{"formula": "MgCdZn₂O₄", "sg": "Amm2", "xc": "r2SCAN0", "calculated band gap Eg [eV]": 3.26}
{"formula": "LaSb", "case": "(001) film, about 13 Å thick", "xc": "HSE06", "calculated band gap Eg [eV]": 0.00}
{"formula": "ilmenite-type LN (101̄1) surface", "case": "8.7 Å thin film", "expt.": "bulk LiNbO3 (R3c): optical gap 3.8 eV (optical absorption)", "xc": "vdW-DF2", "calculated band gap Eg [eV]": 3.55}
{"formula": "In₂TeSe", "case": "sheet", "xc": "PBE0@PBE", "calculated band gap Eg [eV]": 2.65}
{"formula": "Zr₂GeSi₃N₈", "sg": "R3m", "xc": "PBEsol", "calculated band gap Eg [eV]": 1.20}
{"formula": "LiOH (lithium hydroxide)", "sg": "P4/nmm", "case": "sheet, 4-layer-thick film", "xc": "LDA", "calculated band gap Eg [eV]": 3.81}
{"formula": "LiNO₂ (010) surface", "sg": "Imm2", "case": "12.9 Å thin film", "xc": "PBEsol", "calculated band gap Eg [eV]": 1.86}
{"formula": "Sb2Ga2YN5", "sg": "I-4m2", "xc": "PBE", "calculated band gap Eg [eV]": 0.00}
{"formula": "Ge₂SSe", "sg": "P2₁/m", "case": "sheet, 4-layer-thick film", "expt.": "bulk Ge2SSe (alloy, Pnma): band gap 1.28 eV (optical absorption)", "xc": "GLLB-SC", "calculated band gap Eg [eV]": 2.06}
{"formula": "β-lead(II) fluoride (111) surface", "case": "3.4 Å thin film", "expt.": "bulk PbF2 (Fm-3m): band gap 5.84 eV (298 K, reflectance)", "xc": "r2SCAN", "calculated band gap Eg [eV]": 3.89}
{"formula": "SnSiO₄", "sg": "I4₁md", "xc": "PBE0@PBE", "calculated band gap Eg [eV]": 5.02}
{"formula": "Ga₂AlAs₃ (112̄0) surface", "sg": "P3m1", "case": "8.0 Å thin film", "xc": "WC", "calculated band gap Eg [eV]": 1.10}
{"formula": "monoclinic CoGe", "sg": "C2/m", "case": "(110) surface, 7.1 Å film", "expt.": "bulk CoGe (P213): band gap 0 eV (metallic, no gap)", "xc": "PBE", "calculated band gap Eg [eV]": 0.00}
{"formula": "Y₂ScInN₄ (100) surface", "sg": "I4̄m2", "case": "9.6 Å thin film", "xc": "PBE0+D3(BJ)", "calculated band gap Eg [eV]": 2.76}
{"formula": "NiAl₂ (001) surface", "sg": "Immm", "case": "12.0 Å thin film", "xc": "PBE", "calculated band gap Eg [eV]": 0.00}
{"formula": "MoPt2-type VNi₂ (001) surface", "case": "7.4 Å thin film", "xc": "LDA", "calculated band gap Eg [eV]": 0.00}